[DFT-PBEsol] SrCaSn2O6 (No. 123): theoretical smallest direct gap = 2.425 eV
[DFT-PBEsol] VTaO4 (Cmc21), at 5 GPa: largest spin moment on one atom = 1.862 μB
[DFT-PBEsol] In2Al2AsSb3 (Imm2) (remark: doubtful: it includes the strain energy of another functional's geometry): formation energy = 0.02 eV per atom
[PET-MAD-S 1.6 (machine-learned potential)] L10 CuNi: lowest optical phonon at the zone centre (negative if imaginary) = 210.6 cm⁻¹
[PW91] GaTe (gallium telluride), 2D form, uniaxial ΔL/L0 = +6% along the in-plane direction orthogonal to a shortest lattice vector: theoretical band gap = 1.03 eV
[MACE-MPA-0 (machine-learned potential)] CoAuIn2Al2 (R-3m): volume = 19.8 Å³ per atom
[MACE-MPA-0 (machine-learned potential)] IrRhPd2 (No. 12), uniaxially strained by -1% along [001]: volume = 14.6 Å³ per atom
[DFT-PBEsol] hexagonal lanthanum oxide (No. 164): static dielectric constant = 26.2 [lab value: static permittivity = 30 (approximate value)]
[DFT (LDA)] NiPS3 (nickel phosphorus trisulfide) (No. 12), -0.75% biaxial strain parallel to (001): net magnetic moment = 0.00 μB per atom
[DFT-PBE] CaAl2 (No. 139): volume = 22.5 Å³ per atom [lab value: CaAl2 (Fd-3m): volume = 21.49 Å³/atom (diffraction)]
[vdW-DF-C09] Hg2SSe (No. 156): volume = 28.0 Å³ per atom
[PET-OMat-S (machine-learned potential)] Ni4GeSi3 (Pm): bulk modulus = 156 GPa
[DFT (r2SCAN)] TiBr2 (Fm-3m): volume = 25.0 Å³ per atom
[DFT (r2SCAN)] HfTi2N3 (No. 164): density = 8.544 g/cm³, mean distance to the nearest neighbour = 2.160 Å, lattice constant a = 3.083 Å, lattice constant c = 7.469 Å, mean distance from the Ti site to its 6 nearest neighbours = 2.156 Å
[rSCAN] TiGeSi2O8 (No. 156): theoretical band gap = 4.92 eV
[DFT-PBEsol] Cu2CdSnO4 (No. 164): lattice constant a = 3.411 Å, lattice constant c = 11.49 Å, density = 6.056 g/cm³, mean distance to the nearest neighbour = 1.900 Å, shortest distance from O to its first shell of neighbours = 1.753 Å, longest distance from O to its first shell of neighbours = 1.851 Å
[MACE-MPA-0 (machine-learned potential)] Y2NiSiS6 (No. 123): lowest optical phonon at the zone centre (negative if imaginary) = -158.0 cm⁻¹
[DFT (LDA)] beta-TiBr3 (P63/mcm), +1.2% biaxial strain in the (0001) plane (remark: doubtful): density of states within about 0.2 eV of the Fermi level = 0.579 states/eV per atom, spin polarisation near the Fermi level = 35.07 %
[DFT-PBE] TaGeSi (No. 107): lattice constant a = 3.344 Å, lattice constant c = 8.379 Å, density = 9.986 g/cm³, mean distance to the nearest neighbour = 2.733 Å, shortest distance from Ta to its first shell of neighbours = 2.722 Å, longest distance from Ta to its first shell of neighbours = 2.841 Å
[rev-vdW-DF2] SiC (silicon carbide) (No. 194): volume = 14.5 Å³ per atom [lab value: SiC (R3m): volume = 10.33 Å³/atom (diffraction)]
[PET-OMat-S (machine-learned potential)] In2AlGaSb3As (No. 8): volume = 31.4 Å³ per atom
[DFT-PBE] Mg2SSe (P-4m2): bulk modulus = 50 GPa
[HSE06@PBE] AlGaB2N4 (No. 38), uniaxially strained by -2% along [001]: theoretical smallest direct gap = 4.447 eV
[DFT (r2SCAN)] NbW2Mo (No. 10): density of states within about 0.2 eV of the Fermi level = 0.390 states/eV per atom, mean Fermi velocity = 7.842 10⁵ m/s
[DFT (LDA)] CaCo2Ge2 (I4/mmm): density of states within about 0.2 eV of the Fermi level = 0.448 states/eV per atom
[PET-OMat-S (machine-learned potential)] LaFe3B4O12 (No. 155), +1.5% biaxial strain parallel to (0001) (remark: not the ground state): volume = 10.7 Å³ per atom [lab value: unstrained LaFe3B4O12 (R32): volume = 10.09 Å³/atom (diffraction)]
[DFT-PBEsol] MgZnO2 (No. 166), uniaxially strained by -0.8% along [1-100]: volume = 9.5 Å³ per atom
[DFT (r2SCAN)] MnP-type PtGe (Pnma): density of states within about 0.2 eV of the Fermi level = 0.226 states/eV per atom
[DFT (r2SCAN)] AgCrS2 (silver chromium disulfide) (No. 160), uniaxially strained by -2% along [0001]: volume = 18.2 Å³ per atom [lab value: unstrained AgCrS2 (R3m): volume = 18.11 Å³/atom (diffraction)]
[DFT-PBEsol] alpha-cristobalite germanium dioxide (No. 92), uniaxially strained by -0.5% along [110]: energy relative to the unstrained cell = 0.089 meV/atom, uniaxial stress, positive in tension = -0.157 GPa
[DFT-PBEsol] YAl3N4 (No. 215): density = 3.859 g/cm³, mean distance to the nearest neighbour = 1.968 Å, lattice constant a = 4.598 Å, mean distance from the Y site to its 4 nearest neighbours = 2.168 Å
[TPSS] PbS2O5 (No. 14), +3% (001) biaxial strain, out-of-plane dimension fixed: hole mass (harmonic mean over directions) = 1.757 m_e